DFT results

| crystal | symmetry | case | method | remark | result | measured |
|---|---|---|---|---|---|---|
| ordered Bi₂InTa₀.₂₅Nb₀.₇₅O₇ | #10 | - | HSE06 | - | ΔEf -1.75 eV atom⁻¹ | - |
| BaTbAgTe₃ | #63 | - | r2SCAN | - | V/N 32.9 Å3/atom | - |
| GaAl3N4 | Pm | Zn on Ga's site | the study of a defect (r²SCAN, against HSE06's band edges, with one trapped carrier's self-interaction removed) | - | defect formation energy E_f (EF at midgap, most favorable chemical potentials) 1.26 eV | - |
| Ta₅Ge₂As | #140 | (213) surface | r2SCAN | - | γ_surf 1.70 J m-2 | - |
| B20 cobalt monosilicide | #198 | temperature: 300 | scattering in proportion to the density of states in r²SCAN | - | Seebeck coefficient α (no doping, 300 K, 1/τ ∝ DOS) -83 μV K⁻¹ | - |
| Bi25FeO39 | P1 | - | r²SCAN+U | - | ΔEf -1.38 eV atom⁻¹ | Bi25FeO39 (I23): formation enthalpy -7701 kJ/mol (298.15 K, solution calorimetry) |
| NaBi₃O₄Br₂ | #63 | - | the study of doping limits (r²SCAN, against HSE06's band edges) | - | p-type Fermi-level pinning energy above the valence-band maximum 1.43 eV; n-type doping limit below the conduction band minimum 0.31 eV | - |
| Ag₂CdSiTe₄ | #82 | - | the study of doping limits (r²SCAN+rVV10, against HSE06's band edges) | - | p-type Fermi-level pinning energy above the valence-band maximum 0.19 eV; n-type doping limit below the conduction band minimum 0.77 eV; minimum of the electron and hole doping limits 0.19 eV | - |
| La₂PuO₆ | #71 | - | r2SCAN | - | calculated smallest direct gap 0.48 eV | - |
| Ca3Cu12MgSn16O48 | Fmm2 | - | HSE06 | the magnetic order is undecided | maximum atomic magnetic moment μ_max 0.74 μ_B; Js 0.16 T; magnetic energy difference ΔE = E_other − EFM (lowest-energy other order) 0.0 meV per magnetic atom | - |
| Cu₇TiV₈O₃₂ | #1 | - | r²SCAN+U+rVV10 | - | volumetric mass density 4.58 g/cm³; energy relative to competing phases 113 meV atom⁻¹ | - |
| Mg₂BN₂Br | #15 | (111̄) surface | r2SCAN | - | γ_surf 0.64 J m-2 | - |
| MoO(PO₄) | #9 | - | r²SCAN+U | - | maximum atomic magnetic moment μ_max 0.43 μ_B; Js 0.00 T; magnetic energy difference ΔE = E_other − EFM (lowest-energy other order) -6 meV per magnetic atom | - |
| Sr₂RhZn | #62 | - | r2SCAN | - | V/N 28.3 Å3/atom | - |
| HfGe2O6 | Pbcn | - | HSEsol | - | magnetic moment 0.00 μB per atom | - |
| B2 YIr | Pm-3m | - | r2SCAN | - | B0 137 GPa | - |
| VSi₁₅N₃₂ | #148 | - | r2SCAN | the magnetic order is undecided | maximum atomic magnetic moment μ_max 0.82 μ_B; Js 0.03 T; magnetic energy difference ΔE = E_other − EFM (lowest-energy other order) 0.0 meV per magnetic atom | - |
| In3AlP4 | P-43m | - | r2SCAN | - | ε_elec from r2SCAN 8.91 | - |
| C40 chromium disilicide | #180 | - | HSE06 | - | bulk modulus calculated with the HSE06 hybrid functional 226 GPa; shear modulus calculated with the HSE06 hybrid functional 184 GPa; HSE06 Young's modulus 434 GPa | bulk modulus 172 GPa (single crystal), shear modulus 147 GPa, Young's modulus 354.6 GPa (single crystal) |
| Sr₄SnO₆ | #167 | - | r²SCAN for the defects, against the other code's G0W0 band edges | - | p-type limit of EF − EV(G0W0) 1.83 eV; n-type pinning energy below the G0W0 conduction band minimum 1.15 eV | - |
| Zn₂GeAs₄ | #62 | - | r2SCAN | - | calculated band gap Eg 0.64 eV | - |
| Sr₁₆MnGe₁₅O₄₈ | #225 | - | r²SCANh | - | volumetric mass density 6.32 g/cm³; energy relative to competing phases 77 meV atom⁻¹ | - |
| MnMoN2 | Pbcm | (110) surface | r2SCAN | - | γ_surf 2.33 J m-2 | - |
| potassium plumbate | #36 | (110) surface | r²SCAN+rVV10 | - | γ_surf 0.53 J m-2 | - |
| HgAu2Se2 | C2/m | - | G0W0 with spin-orbit coupling | - | calculated band gap Eg 2.06 eV | - |
| NiVO₄ | #12 | - | r2SCAN | - | volumetric mass density 4.39 g/cm³; energy relative to competing phases 60 meV atom⁻¹; E_coh 5.30 eV atom⁻¹ | - |
| beta-PrZnPO | #166 | - | r2SCAN | - | ΔEf -2.00 eV atom⁻¹ | - |
| La₅In₃ | #140 | - | r²SCAN+rVV10 | - | maximum atomic magnetic moment μ_max 0.21 μ_B; Js 0.05 T; magnitude of the spin polarisation of the Fermi-level density of states 22 % | - |
| NaCl-type samarium bismuthide | - | - | r²SCAN+rVV10 | - | B0 59 GPa | bulk modulus 68 GPa (synchrotron powder XRD under pressure at room temperature) |
| AgZn₂InTe₄ | #82 | carriers: holes | HSE06 with spin-orbit coupling where it matters, averaged at 300 K, over all directions | - | HSE06 mean hole effective mass mh* 0.46 m_0 | - |
| La₂Cu₃In₅ | #72 | - | r2SCAN | - | magnetic moment 0.00 μB per atom | - |
| Sr₃CdO₄ | #65 | (201) surface | band alignment in G0W0 (on r²SCAN's bands) | - | G₀W₀ ionisation potential (IP) 5.30 eV; EA (G0W0, most stable surface) 1.25 eV | - |